First-principles data

compound	symmetry	system	measured	functional	theoretical smallest direct gap [eV]
MgZn3O4	P3m1	-2% biaxial strain in the (0001) plane	MgZn3O4 (alloy, P63mc): band gap 3.83 eV (film, optical absorption)	WC	1.065